DFT results

crystal	space group	measured	functional	mean atomic volume [Å^3/atom]
aluminium tantalate	P-4m2	AlTaO4 (C2/m): volume = 11.73 Å³/atom (diffraction)	MACE-MPA-0 (machine-learned potential)	10.2
intermetallic Ir11Ni	P-6m2	-	SevenNet-l3i5 (machine-learned potential)	14.4